A P dopant on an O site (P(O)) in t-ZrO2 (6.25% P doping) was studied in DFT-PBEsol, where its net spin moment of the cell equals 1 μB and its largest spin moment on one atom equals 0.290 μB. Within RPBE, a neutral S vacancy (V(S)) in tetragonal lead sulfide (PbS2) in I4/mcm, #140 (supercell of 24 atoms, under sulfur-rich conditions) (remark: doubtful: it includes the strain energy of another functional's geometry) is found to have a defect formation energy of 0.09 eV. The (0001) surface plane of hexagonal intermetallic Cu3Ga in P6_3/mmc, #194 (slab thickness = 4.3 Å) was studied in DFT-PBE, where its work function equals 4.53 eV. A neutral Mo vacancy (V(Mo)) (site 1 of 2) in hexagonal ordered W0.25Mo0.75S1.5Se0.5 in P-6m2, #187 (supercell of 36 atoms) was studied in PBE+D3(BJ) (remark: doubtful: the moment doesn't fit the electron count, so bands are partly filled on this k-mesh), where its net spin moment of the cell equals 0.750 μB and its largest spin moment on one atom equals 0.095 μB. Within DFT-r2SCAN, Ba2ZrSnO6 in P4/mmm is found to have a lattice constant a of 4.182 Å and a lattice constant c of 8.302 Å. orthorhombic iron cobalt nitride (FeCoN) in Pmn2_1, #31 was studied in PET-OMat-S (machine-learned potential), where its lowest optical phonon at the zone centre (negative if imaginary) equals 120.1 cm⁻¹. The (1 1 0) surface plane of orthorhombic ordered Hf0.5Ti0.5GeSi in F222, #22 (slab thickness = 8.7 Å) was studied in DFT-PBE, where its surface energy equals 1.84 J/m². Fe4Ni in C2/m was studied in DFT-PBE, where its density of states within about 0.2 eV of the Fermi level equals 1.053 states/eV per atom, its spin polarisation near the Fermi level equals -24.12 % and its largest spin moment on one atom equals 2.450 μB. The (0 0 1) surface plane of monoclinic intermetallic NiCu in C2/m, #12 (slab thickness = 8.4 Å) was studied in AM05, where its calculated band gap equals 0.00 eV. Within DFT-PBE, the (10-10) surface plane of hexagonal potassium mercury arsenide (K2HgAs) in P6_3/mmc, #194 (slab thickness = 9.0 Å) (remark: doubtful: it includes the strain energy of another functional's geometry) is found to have a surface energy of 0.01 J/m². A Ni dopant on a Co site (Ni(Co)) (site 2 of 2) in hexagonal intermetallic TaMoCo6 in P-6m2, #187 (1/18 substitution) was studied in DFT-PBEsol, where its density of states within about 0.4 eV of the Fermi level equals 0.935 states/eV per atom, its spin polarisation near the Fermi level equals -1.82 % and its largest spin moment on one atom equals 0.135 μB. Within DFT-PBEsol, the (1 1 0) surface plane of monoclinic Pb7S6Se in C2/m, #12 (slab thickness = 8.3 Å) is found to have an ionization potential of 4.74 eV. Within SCAN, rock-salt TaC in Fm-3m (remark: doubtful: it includes the strain energy of another functional's geometry) is found to have an energy of formation of -0.64 eV per atom. When TaC (Fm-3m) is measured, the formation enthalpy is -144.1 kJ/mol (298 K). Within MACE-MPA-0 (machine-learned potential), L12 PdFe3 in Pm-3m, #221 is found to have a volume of 13.0 Å³ per atom. Experiment gives it a volume of 13.91 Å³/atom (diffraction). Within DFT-PBE, the (11-20) surface of PbSiGe2 in R3m (4.2 Å film) is found to have an electron affinity of 4.34 eV. Within vdW-DF-cx, the (0001) surface plane of hexagonal sodium molybdenum selenide (NaMo3Se3) in P6_3/m, #176 (slab thickness = 6.8 Å) is found to have a work function of 4.07 eV.